First-principles data

Q: What does PBEsol give for MgV2O4 [I41/amd] (remark: not the ground state)?
A: The mean density of states in a window of roughly ±0.4 eV centred on E_F is 0.649 states/eV per atom, the spin polarisation of the electronic states near the Fermi level is 72.25 % and the maximum spin magnetic moment on a single atom is 1.495 Bohr magnetons.
Experiment gives it an ordered moment of 0.7 μB (for V, neutron diffraction).

Task: estimate the optB88-vdW result for LaAu2ZnAl [F222] (remark: doubtful: it relaxed to a cell whose proportions differ from the given one's by over 8%).
Answer: mean density of states in a window of roughly ±0.4 eV centred on E_F 0.622 states/eV per atom

Q: What does HSE12s give for Ga_Al (site 3 of 3) in RuNi4Al5 [P4/mmm] (1/20 substitution)?
A: The mean density of states in a window of roughly ±0.4 eV centred on E_F is 0.293 states/eV per atom.

Q: What does LDA give for Ba2Sr2Ir2O9 [P-3m1]?
A: The mean density of states in a window of roughly ±0.4 eV centred on E_F is 0.558 states/eV per atom, the spin polarisation of the electronic states near the Fermi level is -5.15 % and the maximum spin magnetic moment on a single atom is 0.938 Bohr magnetons.

Task: estimate the MS1 result for L12 Ni3Ge.
Answer: mean density of states in a window of roughly ±0.4 eV centred on E_F 0.633 states/eV per atom

Q: What does HSE06 give for Pt substituting for Au in Sr4AuZn3 [Pmm2] (1 in 4)?
A: The mean density of states in a window of roughly ±0.4 eV centred on E_F is 0.641 states/eV per atom.

Q: What does PBEsol give for Ti_Ir^0 in Ti3Ir2Ga3 [P-62m] (24-atom supercell)?
A: The mean density of states in a window of roughly ±0.4 eV centred on E_F is 0.713 states/eV per atom.

Task: estimate the r2SCAN+D3(BJ)-ATM result for ScPtZn [P-62m].
Answer: mean density of states in a window of roughly ±0.4 eV centred on E_F 0.646 states/eV per atom

Task: estimate the r2SCAN result for HfRh6Si4 [P-6m2].
Answer: mean density of states in a window of roughly ±0.4 eV centred on E_F 0.384 states/eV per atom

Q: What does r2SCAN give for Si_C (site 5 of 5) in ordered Ta0.2Nb1.8C [P3m1] (6.67% Si doping)?
A: The mean density of states in a window of roughly ±0.4 eV centred on E_F is 0.426 states/eV per atom.

Task: estimate the r2SCAN result for C_i^0 in Si6CGe5 [Pm] (24-atom supercell) (remark: doubtful: the average over energy may be far from the value at the Fermi level itself, and can even change the other way).
Answer: mean density of states in a window of roughly ±0.4 eV centred on E_F 0.085 states/eV per atom

Q: What does PBEsol give for Nb2Ni2GeSi [P4mm]?
A: The mean density of states in a window of roughly ±0.4 eV centred on E_F is 0.700 states/eV per atom.

Task: estimate the optB88-vdW result for Hf substituting for La (8-fold site) in La5CuBi3 [P63/mcm] (1 in 20).
Answer: mean density of states in a window of roughly ±0.4 eV centred on E_F 0.954 states/eV per atom

Q: What does PBEsol give for Nb_Ti in δ′-Ti2N (12.5% Nb doping)?
A: The mean density of states in a window of roughly ±0.4 eV centred on E_F is 0.509 states/eV per atom.

Task: estimate the HSE06 result for O_i^0 in LiSr4Fe3O12 [Im-3m] (40-atom supercell).
Answer: mean density of states in a window of roughly ±0.4 eV centred on E_F 0.107 states/eV per atom, spin polarisation of the electronic states near the Fermi level 20.59 % and maximum spin magnetic moment on a single atom 3.173 Bohr magnetons

Q: What does r2SCAN give for Sc2HfIr2 [P-3m1]?
A: The mean density of states in a window of roughly ±0.4 eV centred on E_F is 0.577 states/eV per atom.

Q: What does rev-vdW-DF2 give for Sb_Te^0 in AuSbTe2 [Cmmm] (32-atom supercell)?
A: The mean density of states in a window of roughly ±0.4 eV centred on E_F is 0.503 states/eV per atom.

Q: What does LDA give for InGaNAs [Cm]?
A: The mean density of states in a window of roughly ±0.4 eV centred on E_F is 0.139 states/eV per atom.

Task: estimate the LDA result for Pb_In in Ti3Ir4In [P4/mmm] (1/4 substitution).
Answer: mean density of states in a window of roughly ±0.4 eV centred on E_F 0.721 states/eV per atom

Task: estimate the vdW-DF-C09 result for As substituting for Al in γ-TiAl [P4/mmm] (6.25% As).
Answer: mean density of states in a window of roughly ±0.4 eV centred on E_F 0.841 states/eV per atom

Q: What does PBEsol give for Nb5V3C3N5 [P3m1]?
A: The mean density of states in a window of roughly ±0.4 eV centred on E_F is 0.511 states/eV per atom.

Q: What does r2SCAN+SOC give for Te_As^0 in La2AsTe [P4/mmm] (32-atom supercell) (remark: doubtful)?
A: The mean density of states in a window of roughly ±0.4 eV centred on E_F is 0.497 states/eV per atom.

Q: What does HSE06+D3(BJ) give for As_Se in HfSeTe [C2/m] (1/12 substitution)?
A: The mean density of states in a window of roughly ±0.4 eV centred on E_F is 0.134 states/eV per atom.

Task: estimate the HSE06 result for Ca2RhIn3 [P63/mmc].
Answer: mean density of states in a window of roughly ±0.4 eV centred on E_F 0.415 states/eV per atom

Q: What does rVV10 give for Al_Se (site 2 of 3) in HfSe3 [P21/m] (1/24 substitution)?
A: The mean density of states in a window of roughly ±0.4 eV centred on E_F is 0.188 states/eV per atom.

Q: What does r2SCAN give for ordered Ta0.25Nb0.75Co3 [Im-3m]?
A: The mean density of states in a window of roughly ±0.4 eV centred on E_F is 0.851 states/eV per atom and the enthalpy of mixing ΔH_mix from the Pm-3m end members TaCo3 and NbCo3 is 0.158 meV/atom.

Task: estimate the LDA result for inverse Heusler Fe2CoGe.
Answer: mean density of states in a window of roughly ±0.4 eV centred on E_F 0.821 states/eV per atom, spin polarisation of the electronic states near the Fermi level -17.43 % and maximum spin magnetic moment on a single atom 2.576 Bohr magnetons

Task: estimate the optB88-vdW result for W_Mo^0 (site 2 of 2) in TaWMo2S8 [Pm] (24-atom supercell).
Answer: mean density of states in a window of roughly ±0.4 eV centred on E_F 0.238 states/eV per atom

Q: What does vdW-DF2 give for a neutral H interstitial in Sc4AuSe3 [P2/c] (32-atom cell)?
A: The mean density of states in a window of roughly ±0.4 eV centred on E_F is 0.585 states/eV per atom.

Q: What does v2-sregTM give for Hg substituting for Zn in ScPt6Zn [P4/mmm] (1 in 4)?
A: The mean density of states in a window of roughly ±0.4 eV centred on E_F is 0.705 states/eV per atom.

Q: What does HSE06 give for Ga_Zr^0 in Zr4CuGa [I422] (24-atom supercell)?
A: The mean density of states in a window of roughly ±0.4 eV centred on E_F is 0.712 states/eV per atom.

Task: estimate the GFN1-xTB (tight binding) result for V_Se^0 (site 3 of 4) in TaW3Se8 [Pmm2] (24-atom supercell).
Answer: mean density of states in a window of roughly ±0.4 eV centred on E_F 0.130 states/eV per atom